c-BN, uniaxial strain ε = -1.5% along [111]
functional: TASK
calculated lowest direct bandgap: 10.19 eV
experiment: BN (hexagonal (layered), P63/mmc): smallest direct gap = 6.42 eV (film, 300 K, photocurrent excitation spectroscopy)

Mg2SiO4 (P-3m1, No. 164), uniaxial strain ε = +2.4% along [11-20]
functional: r²SCAN
calculated lowest direct bandgap: 5.548 eV
experiment: unstrained Mg2SiO4 (forsterite, Pnma): band gap = 8.4 eV (single crystal)

TaNiGa (F-43m), -1% biaxial strain in the (001) plane
functional: r²SCAN
calculated lowest direct bandgap: 0.448 eV

BeCN2 (I-4m2, No. 119), uniaxial strain ε = -1% along [001]
functional: HSE
calculated lowest direct bandgap: 5.579 eV

B3PAsSb (P3m1, No. 156), -2.25% (0001) biaxial strain
functional: DFT-LDA
calculated lowest direct bandgap: 1.787 eV

In3Ga5Se5S3 (P3m1), at 4 GPa
functional: HSE06+D3(BJ)
calculated lowest direct bandgap: 1.743 eV

HfTiPtSe6 (P3m1, No. 156)
functional: HISS
remark: doubtful
calculated lowest direct bandgap: 0.861 eV

K2ScTlI6 (R3, No. 146)
functional: HISS
calculated lowest direct bandgap: 3.814 eV

Sr2PtSe (R-3m, No. 166), cell parameters taken from Ba2PtSe
functional: GW (G0W0 from r2SCAN)
calculated lowest direct bandgap: 1.908 eV

HgIn4Sb4S (R3m, No. 160), uniaxial strain ε = +2% along [1-100]
functional: HSE12
calculated lowest direct bandgap: 0.372 eV
ΔE vs. the undeformed cell: 1.801 meV per atom
uniaxial stress (tension positive): 0.887 GPa

SnGe3O6 (R3), at 1 GPa
functional: SCAN0
calculated lowest direct bandgap: 5.295 eV

AlAs
functional: evGW@r2SCAN
calculated lowest direct bandgap: 3.437 eV
experiment: smallest direct gap = 3.0 eV (zincblende)

Ga4AsPSb2 (I-4, No. 82), uniaxial strain ε = +1.5% along [100]
functional: B3LYP
calculated lowest direct bandgap: 0.880 eV
ΔE vs. the undeformed cell: 1.411 meV per atom
uniaxial stress (tension positive): 1.157 GPa

Ba2SrAs2O8 (R-3m, No. 166)
functional: HSE
calculated lowest direct bandgap: 6.454 eV

MgZn2S2Se (I-4m2)
functional: SOGGA
calculated lowest direct bandgap: 1.953 eV

ZnCd2Al2S6 (P1, No. 1), cell parameters taken from ZnCd2Al2Se6
functional: r2SCAN+SOC
calculated lowest direct bandgap: 2.216 eV

SrCu2Se2 (P-3m1, No. 164)
functional: GW (G0W0 from HSE06)
calculated lowest direct bandgap: 1.553 eV

bromellite (BeO)
functional: MS2
calculated lowest direct bandgap: 8.206 eV
experiment: band gap = 10.6 eV

BaSrSTe (R3m, No. 160)
functional: HSE
calculated lowest direct bandgap: 2.912 eV
reciprocal of the direction-averaged inverse hole effective mass: 0.483 m0

PbBr2 (P42/mnm)
functional: DD-r2SCANH
calculated lowest direct bandgap: 4.166 eV
experiment: PbBr2 (Pnma): band gap = 4.23 eV (from exciton spectrum)

CsAgHgSe2 (I-4m2, No. 119)
functional: LAK
calculated lowest direct bandgap: 0.649 eV

LiCaAs (P63/mmc), on the lattice of LiSrAs
functional: QSGW
calculated lowest direct bandgap: 2.243 eV

ordered MgS0.8Se0.2 (I4/mmm, No. 139)
functional: HSE
calculated lowest direct bandgap: 3.674 eV
reciprocal of the direction-averaged inverse hole effective mass: 0.472 m0

2H-SnS2 (P-3m1, No. 164), -3% (0001) biaxial strain
functional: HSE06+D3(BJ)
calculated lowest direct bandgap: 2.811 eV
experiment: unstrained SnS2 (CdI2 type, P-3m1): smallest direct gap = 2.88 eV (single crystal, forbidden direct transitions, optical absorption)

In2GaAlAs4 (Cm, No. 8)
functional: r²SCAN
calculated lowest direct bandgap: 0.596 eV

WTe2 (P-6m2, No. 187)
functional: DFT-LDA
calculated lowest direct bandgap: 1.004 eV

3R-CuAlO2, uniaxial strain ∥ [0001]: +2%, transverse dimensions constant
functional: GGA-PBEsol
calculated lowest direct bandgap: 2.551 eV

Na2InYIBr5 (P1)
functional: GGA-PBEsol
calculated lowest direct bandgap: 2.947 eV

Ge (P4_2/mnm, No. 136)
functional: GFN1-xTB (tight binding)
calculated lowest direct bandgap: 0.743 eV

pyrite-type GeN2, at a pressure of 15 GPa
functional: DD-r2SCANH
calculated lowest direct bandgap: 5.354 eV

LuMoO4Cl (P-1, No. 2), -1% (001) biaxial strain
functional: DSH+SOC
calculated lowest direct bandgap: 5.819 eV

K5PS (P4/mmm, No. 123)
functional: DD-RSH-CAM
calculated lowest direct bandgap: 1.575 eV